DFT results

At the DFT-r2SCAN level, Zn4CdTe5 [I-4, #82] (temperature: 300) shows a lattice thermal conductivity along c at 300 K by the Boltzmann equation in r2SCAN of 7.61 W/(m K). At the r²SCAN+rVV10 level, Zn3MgO4 [Pmn2_1, #31] (temperature: 300) shows a lattice thermal conductivity along c at 300 K by the Boltzmann equation in r2SCAN of 30.29 W/(m K). At the DFT-r2SCAN level, GaCd2CuTe4 [I-4, #82] (temperature: 300, grain: 20) shows a lattice thermal conductivity along c at 300 K by the Boltzmann equation in r2SCAN of 4.53 W/(m K). At the DFT-r2SCAN level, Ca3Al2O6 [R3c] (temperature: 300) shows a lattice thermal conductivity along c at 300 K by the Boltzmann equation in r2SCAN of 1.62 W/(m K). At the r²SCAN+rVV10 level, SnBi2Te4 [R-3m, #166] shows a lattice thermal conductivity along c at 300 K by the Boltzmann equation in r2SCAN of 0.60 W/(m K), a free path beyond which half of the heat is carried at 300 K by the Boltzmann equation in r2SCAN of 14.4 nm, a mean lattice thermal conductivity with one isotope of each element at 300 K by the Boltzmann equation in r2SCAN of 1.17 W/(m K) and a share of the heat-carrying phonons' scattering that is by four-phonon collisions at 300 K by the Boltzmann equation in r2SCAN of 10.1 %. According to DFT-r2SCAN, Pt3CdO6 [Cmmm, #65] (temperature: 300) has a lattice thermal conductivity along c at 300 K by the Boltzmann equation in r2SCAN of 51.91 W/(m K). At the DFT-r2SCAN level, Al2Zn2S5 [C2, #5] (temperature: 300) shows a lattice thermal conductivity along c at 300 K by the Boltzmann equation in r2SCAN of 9.29 W/(m K). According to DFT-r2SCAN, In2ZnGeN4 [Pc, #7] (temperature: 300) has a lattice thermal conductivity along c at 300 K by the Boltzmann equation in r2SCAN of 40.01 W/(m K). At the DFT-r2SCAN level, Cd2HgO3 [C2/m, #12] (temperature: 300) shows a lattice thermal conductivity along c at 300 K by the Boltzmann equation in r2SCAN of 6.04 W/(m K). According to DFT-r2SCAN, InZn2AgTe4 [I-4, #82] (temperature: 300) has a lattice thermal conductivity along c at 300 K by the Boltzmann equation in r2SCAN of 3.74 W/(m K). At the DFT-r2SCAN level, GaIn3O6 [R3, #146] (temperature: 300) shows a lattice thermal conductivity along c at 300 K by the Boltzmann equation in r2SCAN of 10.40 W/(m K). According to DFT-r2SCAN, Ca3SnF2 [Pnma] (temperature: 300) has a lattice thermal conductivity along c at 300 K by the Boltzmann equation in r2SCAN of 3.16 W/(m K). At the r²SCAN+rVV10 level, InZnAsSe [Pmn2_1, #31] (temperature: 300) shows a lattice thermal conductivity along c at 300 K by the Boltzmann equation in r2SCAN of 9.57 W/(m K). According to DFT-r2SCAN, Be2MgSe3 [Cmc2_1, #36] (temperature: 300) has a lattice thermal conductivity along c at 300 K by the Boltzmann equation in r2SCAN of 20.87 W/(m K). According to DFT-r2SCAN, BeCdSe2 [I-42d, #122] (temperature: 300) has a lattice thermal conductivity along c at 300 K by the Boltzmann equation in r2SCAN of 6.28 W/(m K). According to DFT-r2SCAN, TiHf2O6 [Pbcn, #60] (temperature: 300) has a lattice thermal conductivity along c at 300 K by the Boltzmann equation in r2SCAN of 4.48 W/(m K). At the r²SCAN+rVV10 level, CdMg4Te5 [I-4, #82] (temperature: 300) shows a lattice thermal conductivity along c at 300 K by the Boltzmann equation in r2SCAN of 5.50 W/(m K). According to DFT-r2SCAN, beta-dicalcium silicate (temperature: 300) has a lattice thermal conductivity along c at 300 K by the Boltzmann equation in r2SCAN of 2.64 W/(m K). At the DFT-r2SCAN level, Mg2SeS [Pna2_1, #33] (temperature: 300) shows a lattice thermal conductivity along c at 300 K by the Boltzmann equation in r2SCAN of 12.47 W/(m K). According to DFT-r2SCAN, BeSnAsP [I212121] (temperature: 300) has a lattice thermal conductivity along c at 300 K by the Boltzmann equation in r2SCAN of 22.89 W/(m K). At the DFT-r2SCAN level, 2H-SiC [P63mc] (temperature: 300) shows a lattice thermal conductivity along c at 300 K by the Boltzmann equation in r2SCAN of 428.65 W/(m K). As measured, SiC (4H, P63mc) has a thermal conductivity of 345 W/(m K) (single crystal, along c, 300 K, semi-insulating). At the DFT-r2SCAN level, Hg2MgTe3 [Imm2, #44] (temperature: 300) shows a lattice thermal conductivity along c at 300 K by the Boltzmann equation in r2SCAN of 0.79 W/(m K). According to r²SCAN+rVV10, HgMg3Te4 [I-42m, #121] (temperature: 300) has a lattice thermal conductivity along c at 300 K by the Boltzmann equation in r2SCAN of 1.78 W/(m K). According to DFT-r2SCAN, GeSiO4 [P3121] (temperature: 300) has a lattice thermal conductivity along c at 300 K by the Boltzmann equation in r2SCAN of 9.41 W/(m K). According to DFT-r2SCAN, GaHg2CuS4 [I-42m, #121] (temperature: 300) has a lattice thermal conductivity along c at 300 K by the Boltzmann equation in r2SCAN of 0.66 W/(m K). According to DFT-r2SCAN, Zn2SiTe4 [I-4, #82] (temperature: 300, grain: 20) has a lattice thermal conductivity along c at 300 K by the Boltzmann equation in r2SCAN of 4.16 W/(m K). According to DFT-r2SCAN, Cu2ZnSnS4 [I-42m] (temperature: 300) has a lattice thermal conductivity along c at 300 K by the Boltzmann equation in r2SCAN of 9.33 W/(m K). Measurements on Cu2ZnSnS4 (I-42m) find a thermal conductivity of 3 W/(m K) (300 K, measured total conductivity of a poor electrical conductor). According to DFT-r2SCAN, MgHg2ZnSe4 [I-4] (temperature: 300) has a lattice thermal conductivity along c at 300 K by the Boltzmann equation in r2SCAN of 0.80 W/(m K). According to DFT-r2SCAN, MgGeAs2 (magnesium germanium arsenide) [I-42d, #122] has a lattice thermal conductivity along c at 300 K by the Boltzmann equation in r2SCAN of 17.08 W/(m K). At the r²SCAN+rVV10 level, ZnCu2GeTeS3 [P1, #1] (temperature: 300) shows a lattice thermal conductivity along c at 300 K by the Boltzmann equation in r2SCAN of 7.07 W/(m K). According to DFT-r2SCAN, CdCa2SrO4 [R-3m, #166] (temperature: 300) has a lattice thermal conductivity along c at 300 K by the Boltzmann equation in r2SCAN of 4.99 W/(m K). At the r²SCAN+rVV10 level, ZnMg2S3 [Cmc2_1, #36] (temperature: 300) shows a lattice thermal conductivity along c at 300 K by the Boltzmann equation in r2SCAN of 15.63 W/(m K).